NiCoFe2 in P4/mmm, no. 123, biaxial ε∥ = -2.25%, (001) plane
functional: PET-OMat-S (machine-learned potential)
volume: 11.3 Å³/atom

GaN
functional: LDA
bulk modulus: 199 GPa
experimental value: bulk modulus = 210 GPa (hexagonal, Voigt average of measured single-crystal stiffnesses)

SnSi2O6 in C222, no. 21, pressure: 2.5 GPa
functional: PBE
mean electron effective mass: 0.64 m_e

BiSbSeTe2, sheet, biaxial in-plane strain ε = -1.5%
functional: PBE
remark: doubtful
ionization energy: 5.14 eV

ScLaO3 in P3m1, no. 156, pressure: 3 GPa
functional: PBEsol
remark: doubtful
hole mass (harmonic mean over directions): 2.086 m_e

CuGdLaO4 in I4mm, no. 107, biaxial ε∥ = -1.5%, (001) plane
functional: PBE
largest spin moment on one atom: 6.765 μB
energy relative to the unstrained cell: 7.269 meV/atom
mean in-plane stress, positive in tension: -5.471 GPa

MgInLi2 in Fm-3m, no. 225, pressure: 2 GPa
functional: LDA
bulk modulus: 47 GPa

Ge2SbGaTe5 in P3m1, no. 156, P3m1 ordering, 10% unlike pairs
functional: LDA
formation energy: -0.10 eV/atom

CuPt2Co5 in P3m1, no. 156, biaxial ε∥ = +0.5%, (0001) plane
functional: PBEsol
lattice constant a: 2.609 Å
lattice constant c: 16.38 Å
density: 12.87 g/cm³
mean distance to the nearest neighbour: 2.493 Å
shortest distance from Co to its first shell of neighbours: 2.396 Å
longest distance from Co to its first shell of neighbours: 2.636 Å

purple plague (Al2Au) in Fm-3m, no. 225
functional: LAK
volume: 18.3 Å³/atom
experimental value: volume = 18.00 Å³/atom (diffraction)

TaScLa2O7 in Cmmm, no. 65
functional: PBE
formation energy: -3.18 eV/atom

As4P3Br3, sheet, uniaxial strain of +2.4% parallel to the shortest primitive vector, no Poisson relaxation
functional: PBE
energy relative to the unstrained cell: 3.299 meV/atom
uniaxial stress, positive in tension: 0.999 N/m

NbSe2 in P63/mmc
functional: PBE+D3(BJ)
volume: 20.6 Å³/atom
experimental value: volume = 21.44 Å³/atom (diffraction)

BiInScLaO6 in Pm, no. 6
functional: MACE-MPA-0 (machine-learned potential)
remark: without LO-TO splitting
highest zone-center phonon frequency: 613 cm-1

ZrTiO4 in Pmn21, +2% uniaxial strain along [100]
functional: PET-MAD-S 1.6 (machine-learned potential)
volume: 19.0 Å³/atom

Ni2BaPAs in P4mm, no. 99, ε_[110] = -1.6%, uniaxial
functional: PBE
mean transverse strain: 0.636 %

ScAl3O6 in R3, -1% biaxial strain in the (0001) plane
functional: PBEsol
mean electron effective mass: 2.42 m_e

Cd2BaCSe in P3m1, no. 156
functional: PET-MAD-S 1.6+D3(BJ) (machine-learned potential)
formation energy: -0.22 eV/atom

Cr2Cl5 in C2/c, no. 15
functional: r2SCAN
remark: doubtful
hole mass (harmonic mean over directions): 2.315 m_e

CsCl-type CoSi in Pm-3m, no. 221, biaxial ε∥ = +3.6%, (111) plane
functional: PBEsol
lowest optical phonon at the zone centre (negative if imaginary): 195.7 cm⁻¹

zinc-blende GaSb in F-43m
functional: rSCAN
volume: 28.8 Å³/atom

MoSSe in Cm, no. 8, biaxial ε∥ = -3.6%, (100) plane
functional: GFN1-xTB (tight binding)
remark: doubtful
mean electron effective mass: 0.79 m_e

TiZrBa2O6 in P4/mmm, no. 123, biaxial ε∥ = +1%, (110) plane
functional: r2SCAN
mean electron effective mass: 0.70 m_e

GaAgSeS in I212121, no. 24, (001) biaxial strain, ε∥ = -3%, ε⊥ = 0
functional: GLLB-SC
mean electron effective mass: 0.15 m_e